DFT results

r2SCAN predicts that tetragonal ytterbium indium germanide (Yb2InGe2) (P4/mbm) has an a-axis lattice constant of 7.261 Å and a unit cell dimension c of 4.290 Å. Experimentally, it has a = 7.199, c = 4.303 Å (120 K, diffraction).
r²SCAN+SOC predicts that the neutral Sn(Ca) defect (site 2 of 2) in tetragonal Ca3LaSn12 intermetallic (P4/mmm) (cell size N_atoms = 32) has a near-Fermi-level density of states (DOS, window half-width ≈ 0.4 eV) of 0.439 states/eV per atom.